formula & symmetry & case & method & result & lab value \\
\hline
half-Heusler CuCdSb & - & - & r²SCAN & heat of formation -0.03 eV atom⁻¹ & - \\
Ag2HgGeTe2S2 & C2, no. 5 & - & r2SCAN+rVV10 & net magnetization 0.00 μB per atom & - \\
(103)-oriented RbPt5Ge2 surface & Immm, no. 71 & - & r²SCAN & work function φ 3.81 eV & - \\
rock-salt BaS & Fm-3m, no. 225 & - & HSE06 with spin-orbit coupling where it matters, at 300 K & density of states effective mass of holes calculated with the HSE06 hybrid functional 1.80 m0 & - \\
(110)-oriented ordered Cd0.75Zn0.25Te surface & I-42m, no. 121 & - & band alignment (HSE06, as a correction to r2SCAN+rVV10) & band-edge margin for hydrogen production at pH 7 with the HSE06 hybrid functional 0.17 eV; VBM offset below the O₂/H₂O redox level at pH 7 (HSE06) 0.43 eV; lower of the HER and OER driving forces at pH 7 for the most stable facet (HSE06) 0.17 eV & - \\
Y2C electride & - & treated as non-magnetic & r2SCAN+rVV10 & volume 22.9 Å^3/atom & Y2C (R-3m): volume 22.71 Å³/atom (diffraction) \\
Nb3Fe8Pt & R3m, no. 160 & - & r²SCAN & heat of formation -0.10 eV atom⁻¹ & - \\
SrCo2Ga3 & Cmcm & - & r²SCAN & net magnetization 0.00 μB per atom & - \\
Ag24Mg7SnF48 & P-1, no. 2 & - & r²SCAN & volume 13.4 Å^3/atom & - \\
(023)-oriented V2Cr2C3 surface & Cmcm, no. 63 & - & r²SCAN & E_surf 2.25 J/m² & - \\
BaAl2Sb2O7 & R32 & - & HSE & theoretical electronic band gap 4.39 eV & - \\
Sr4NiZn3 & Pmm2, no. 25 & - & r2SCAN+rVV10 & theoretical density 4.29 g cm⁻³; energy relative to the most stable decomposition products 39 meV/atom; atomization energy per atom 2.34 eV atom⁻¹; electronic density of states at the Fermi level N(EF) 0.65 per eV per atom & - \\
MnHfBr6 & R3, no. 146 & - & r2SCAN+rVV10 & theoretical density 5.00 g cm⁻³; energy relative to the most stable decomposition products -13 meV/atom; atomization energy per atom 3.83 eV atom⁻¹ & - \\
SnO(SO4) & C2/c, no. 15 & - & r²SCAN & depth of the hole polaron level 2.49 eV; STH binding energy 1.115 eV & - \\
sillimanite (Al2SiO5) & - & (100) slab & r²SCAN & VBM depth below vacuum 8.25 eV & - \\
inverse spinel NiFe2O4 & P4122, no. 91 & - & r2SCAN+U+rVV10 & volume 10.3 Å^3/atom & - \\
Pt8Ga7Sn8Sb & F-43m, no. 216 & - & r²SCAN & rigidity modulus 30 GPa; Young modulus 82 GPa & - \\
(001)-oriented Zr2ZnGa2 surface & P4/mbm, no. 127 & - & the study of adsorption in HSE06+D4 (starting from r2SCAN's structures) & N* adsorption energy ΔE_ads (hybrid DFT, HSE06+D4) -3.72 eV & - \\
ilmenite-type KSbO3 & - & - & HSE & volume 15.4 Å^3/atom & volume 15.11 Å³/atom (diffraction) \\
NiCuBi2 & P-3m1 & (11-20) surface, no spin & r²SCAN & work function φ 4.36 eV & - \\
Mn5Si3-type Y5Si3 & - & boron in an interstitial position & r²SCAN & B–host binding energy for a single guest atom -0.39 eV; volume occupied by a single inserted B atom 9.3 Å^3; B-induced change in net cell magnetic moment (one atom added) 2.14 Bohr magnetons & - \\
TaRuSi & Ima2 & - & r2SCAN+rVV10 & theoretical density 11.90 g cm⁻³; energy relative to the most stable decomposition products 27 meV/atom; atomization energy per atom 7.30 eV atom⁻¹; electronic density of states at the Fermi level N(EF) 0.58 per eV per atom & - \\
Cd3Se2S & Cc, no. 9 & - & r2SCAN+rVV10 & theoretical electronic band gap 1.16 eV & - \\
(001)-oriented LaNi3PdGa surface & P2/m, no. 10 & treated as non-magnetic & r²SCAN & E_surf 1.46 J/m² & - \\